Simulation summary

When the (110) surface of alpha-MoSi2 (I4/mmm) is calculated with r2SCAN meta-GGA, the adsorption energy of O by r2SCAN is -0.88 eV, the adsorption energy of N by r2SCAN is -1.33 eV and the adsorption energy of N less that of O by r2SCAN is -0.457 eV.
We ran r2SCAN+rVV10 on Ca3In2Br8 (C2/m) and found that its density is 3.52 g/cm³, its energy above competing phases is 40 meV/atom and its cohesive energy is 3.61 eV/atom.
When Hf₃Sb (hafnium antimonide) (I4̄, #82) is calculated with DFT (PBEsol), the energy of formation is -0.42 eV/atom.
When xenotime-type LuPO₄ is calculated with r2SCAN+rVV10, the computed band gap is 6.87 eV. Experiment gives LuPO4 (I41/amd) an optical gap of 8.6 eV (host exciton creation energy).
When C₂F₆ (C2/m, #12) is calculated with r2SCAN+rVV10, the shear modulus is 5 GPa and the Young's modulus is 14 GPa.
We ran r2SCAN meta-GGA on intermetallic Cr₃Ir₇(1 1 2̄) (C2/m, #12) (no spin) and found that its work function is 5.33 eV.
When perovskite SrIrO₃(1 0 0) is calculated with r2SCAN meta-GGA, the adsorption energy of H by r2SCAN is -1.118 eV, the adsorption energy of CO by r2SCAN is -1.66 eV and the adsorption energy of H less that of CO by r2SCAN is 0.54 eV.
We ran an estimate of Ce³⁺'s light (PBEsol ΔSCF and a learned potential's force constants, scaled to measurement) on Na3GdI6 (C2) and found that its estimated energy of Ce³⁺'s 5d-4f emission is 3.23 eV.
When CuAl₂AsSe₂(0 0 1) (I4̄m2, #119) is calculated with r2SCAN+rVV10, the semilocal electron affinity is 3.61 eV and the semilocal ionisation energy is 4.83 eV.
We ran r2SCAN+rVV10, harmonic on NaCd₂InTe₄ (sodium cadmium indium telluride) (I4̄2m, #121) and found that its lowest optical phonon at Γ (negative if imaginary) by r2SCAN is 30 cm⁻¹, its highest phonon at Γ without the LO shift by r2SCAN is 189 cm⁻¹, its lowest phonon among the waves that double the cell (negative if imaginary) by r2SCAN is 23 cm⁻¹, its most imaginary phonon (negative, or 0 if there is none) by r2SCAN is 0 cm⁻¹, its top of the phonon spectrum by r2SCAN is 198 cm⁻¹ and its mean phonon frequency by r2SCAN is 107 cm⁻¹.
We ran r2SCAN meta-GGA on intermetallic MgAg₂Cd (Fm3̄m, #225) and found that its net moment is 0.00 μB/atom.
When MgVO3 (P-1) is calculated with r2SCAN+U, the density is 4.09 g/cm³ and the energy above competing phases is 22 meV/atom.
We ran r2SCAN+rVV10 on LaSiTe3 (P21/c) and found that its computed band gap is 1.66 eV.
We ran DFT (PBEsol) on La12Ni23Rh36Be (P-6m2) and found that its shear modulus is 77 GPa and its Young's modulus is 203 GPa.
When beta-NaFeO2-type ZnGeN₂ is calculated with DD-r2SCANH with spin-orbit coupling, the excess of the least direct gap over the band gap by DD-r2SCANH is 0.00 eV.
We ran G0W0 with spin-orbit coupling on Na₇Al₂Sb₅ (sodium aluminum antimonide) (P2₁/m, #11) and found that its computed band gap is 1.06 eV.